DFT results

* In3PSb2 (I4/mmm), +0.8% uniaxial strain along [001]: PET-OMAD-S (machine-learned potential) energy relative to the unstrained cell 0.439 meV/atom, uniaxial stress, positive in tension 0.663 GPa
* Cu3TeS3Cl (#160), biaxially strained by +1% in the (0001) plane: GGA-PBEsol lattice constant a 7.352 Å, lattice constant c 10.06 Å, density 4.759 g/cm³, mean distance to the nearest neighbour 2.298 Å, shortest distance from Cl to its first shell of neighbours 2.435 Å, longest distance from Cl to its first shell of neighbours 2.435 Å [experiment: unstrained Cu3TeS3Cl (R3m): a = 7.35, c = 10.387 Å (diffraction)]
* CoAg (#187), ferromagnetic (0001) sheets with alternating magnetization: GGA-PBEsol net moment 0.0 μB per atom
* LiInO2 (#129), biaxially strained by +0.75% in the (001) plane: PBE+D3(BJ) (remark: doubtful) mean electronic relative permittivity 4.614
* Sr2HfSnO6 (P4/mmm), at 4.5 GPa: RPBE volume 14 Å³ per atom
* InB2N2As (#8): SCAN calculated band gap 0.7 eV
* TlI-type SnS, biaxially strained by -1.5% in the (100) plane: MACE-MPA-0+D3(BJ) (machine-learned potential) volume 23 Å³ per atom [experiment: unstrained SnS (Pnma): volume 24.54 Å³/atom (diffraction)]
* Fe3Si (Pm-3m): LAK (remark: doubtful) volume 12 Å³ per atom [experiment: Fe3Si (Fm-3m): volume 11.34 Å³/atom (diffraction)]
* ordered AgAl0.5Ga0.5Te2 (#82): MS2 calculated smallest direct gap 1.037 eV
* Li2CuSb (#225): vdW-DF-cx (remark: without LO-TO splitting) top optical phonon 378 cm⁻¹
* 1T-FeI2: r²SCAN+rVV10 density of states within about 0.4 eV of the Fermi level 0.754 states/eV per atom, largest spin moment on one atom 3.506 μB [experiment: ordered moment 3.7 μB (for Fe)]
* FeB (#62), +0.5% [001] uniaxial strain: GGA-PBEsol longest distance from Fe to its first shell of neighbours 2.132 Å, mean transverse strain -0.155 %
* ScTaSbP (P-6m2), +2.4% uniaxial strain along [1-100]: GGA-PBEsol volume 19 Å³ per atom
* GaAlAsSb (R3m), +0.5% uniaxial strain along [0001]: GGA-PBEsol mean transverse strain -0.103 %
* PtCo3GeSi3 (Pm): MACE-MPA-0 (machine-learned potential) lowest optical phonon at the zone centre (negative if imaginary) 94.87 cm⁻¹
* cubic CsMnF3 (#221): GGA-PBEsol (remark: not the ground state) Poisson's ratio (Hill average) 0.308, longitudinal speed of sound in a polycrystal 4.688 km/s, transverse speed of sound in a polycrystal 2.468 km/s, elastic Debye temperature 325.6 K
* In4GaAlAs6 (#8), in the In4GaAlP6 lattice: GGA-PBEsol calculated smallest direct gap 0.566 eV
* Sn2CGe (Cm): r²SCAN energy of formation 0.6 eV per atom
* LaAlO3 (#140): r²SCAN (remark: doubtful: it includes the strain energy of another functional's geometry) energy relative to the R-3c structure -0.05 meV/atom
* NbN (#225), under 1.5 GPa pressure: r²SCAN density of states within about 0.2 eV of the Fermi level 0.498 states/eV per atom
* NbC (#187): PW91 density of states within about 0.2 eV of the Fermi level 0.796 states/eV per atom
* In2NP (#156): GGA-PBE lattice constant a 3.879 Å, lattice constant c 6.443 Å, density 5.432 g/cm³, mean distance to the nearest neighbour 2.296 Å, shortest distance from N to its first shell of neighbours 2.192 Å, longest distance from N to its first shell of neighbours 2.316 Å
* AuMnAs (#129), in the CuMnAs lattice: r²SCAN+rVV10 (remark: doubtful) density of states within about 0.2 eV of the Fermi level 0.223 states/eV per atom
* CdGa2GeN4 (#82), (001)-plane biaxial strain: +1.5%, cell clamped out of plane: HSE06@PBE calculated smallest direct gap 1.882 eV
* ordered Mg0.5Zn0.5O (#156): GLLB-SC calculated smallest direct gap 3.180 eV [experiment: Mg0.5Zn0.5O (alloy, P63mc): band gap 4.5 eV (film)]
* Au (Fm-3m): GGA-PBE elastic constant C44 26.58 GPa, Poisson's ratio (Hill average) 0.436, longitudinal speed of sound in a polycrystal 3.010 km/s, transverse speed of sound in a polycrystal 1.011 km/s, elastic Debye temperature 130.8 K [experiment: C44 40 GPa (single crystal), Poisson's ratio 0.42, longitudinal speed of sound 3.24 km/s (approximate), transverse speed of sound 1.2 km/s (approximate), Debye temperature 175 K (from electrical resistivity)]
* Pb3Zr2TiO9 (#6), biaxially strained by -1.6% in the (010) plane: r²SCAN energy relative to the unstrained cell 5.748 meV/atom, mean in-plane stress, positive in tension -3.994 GPa
* MnFe3Pd2Co2 (#99): GGA-PBE density 8.887 g/cm³, mean distance to the nearest neighbour 2.543 Å, lattice constant a 2.811 Å, lattice constant c 13.08 Å, mean distance from the Co site to its 12 nearest neighbours 2.581 Å
* ordered Hf0.75Zr0.25O2 (#25), biaxially strained by -1.2% in the (100) plane: GGA-PBE volume 11 Å³ per atom
* SnSi3C4 (P-43m), +1.6% uniaxial strain along [111]: MACE-MPA-0 (machine-learned potential) energy relative to the unstrained cell 3.338 meV/atom, uniaxial stress, positive in tension 5.689 GPa
* Mo2N (I41/amd), -1.2% biaxial strain in the (001) plane: GGA-PBEsol density of states within about 0.2 eV of the Fermi level 0.663 states/eV per atom, energy relative to the unstrained cell 6.411 meV/atom, mean in-plane stress, positive in tension -7.387 GPa
* BiAs (R3m): PET-OMat-S (machine-learned potential) lowest optical phonon at the zone centre (negative if imaginary) 107.4 cm⁻¹